Computed values

MgH(BH4) (P212121) / evGW0 / computed energy band gap 9.63 eV
anti-PbCl2-type Cs<sub>2</sub>S / DFT-PBE / computed energy band gap 2.11 eV
GeSbI2 (P3m1) / hybrid DFT (HSE06) / computed energy band gap 0.46 eV
SrPtSi3 (Cmmm) / DFT (r2SCAN) / computed energy band gap 0.00 eV
CsCdAuS<sub>2</sub> (Cmme) / HSEsol / computed energy band gap 3.00 eV; vs lab value: CsCdAuS2 (phase not stated): band gap 3.0 eV
RhSbTe (P213) / DFT-PBE / computed energy band gap 0.35 eV
K<sub>2</sub>CoVF<sub>6</sub> (Fm-3m) / r²SCAN+U / computed energy band gap 1.36 eV
Ca<sub>2</sub>TiO<sub>4</sub> (P2<sub>1</sub>/c) / r²SCANh / computed energy band gap 5.72 eV
BaU2O7 (I41/amd) / r²SCAN+U / computed energy band gap 2.63 eV
Mg<sub>2</sub>MoO<sub>4</sub> (Cmmm) / r²SCAN+U / computed energy band gap 1.20 eV
RbPb<sub>2</sub>Br<sub>5</sub> (Cmmm) / HSEsol / computed energy band gap 2.54 eV; vs lab value: RbPb2Br5 (I4/mcm): optical gap 3.47 eV (polarized optical absorption edge)
YPt<sub>2</sub>Si (Pnma) / DFT (r2SCAN) / computed energy band gap 0.00 eV
NbI<sub>4</sub> (Cmc2<sub>1</sub>) / r²SCAN+rVV10 / computed energy band gap 0.56 eV
CaSc<sub>2</sub>ZrN<sub>4</sub> (I4/mmm) / hybrid DFT (HSE06) / computed energy band gap 0.85 eV
PbThF<sub>6</sub> (P-6) / hybrid DFT (HSE06) / computed energy band gap 7.06 eV
BaTiWO<sub>6</sub> (P6<sub>3</sub>22) / DD-r²SCANH with spin-orbit coupling / computed energy band gap 5.31 eV
LiOH·H<sub>2</sub>O (C2/m) / HSE06+D3 / computed energy band gap 6.82 eV
Ti<sub>2</sub>RhIrBi<sub>2</sub> (P-4m2) / r²SCAN+D4 / computed energy band gap 0.98 eV
dysprosium metaborate (C2/c) / hybrid DFT (HSE06) (remark: 4f levels left out) / computed energy band gap 7.06 eV
Cs<sub>3</sub>MnI<sub>5</sub> (I4/mcm) / r²SCAN+U / computed energy band gap 3.64 eV
KHg5Br11 (C2/m) / hybrid DFT (HSE06) / computed energy band gap 3.21 eV
BaSr<sub>2</sub>Ag<sub>3</sub>P<sub>3</sub> (P-62m) / hybrid DFT (HSE06) / computed energy band gap 0.22 eV
Ag<sub>2</sub>SrSnTe<sub>4</sub> (I222) / DFT (r2SCAN) / computed energy band gap 0.00 eV
CaLuO<sub>2</sub>(NO<sub>2</sub>) (Cmm2) / hybrid DFT (HSE06) / computed energy band gap 3.19 eV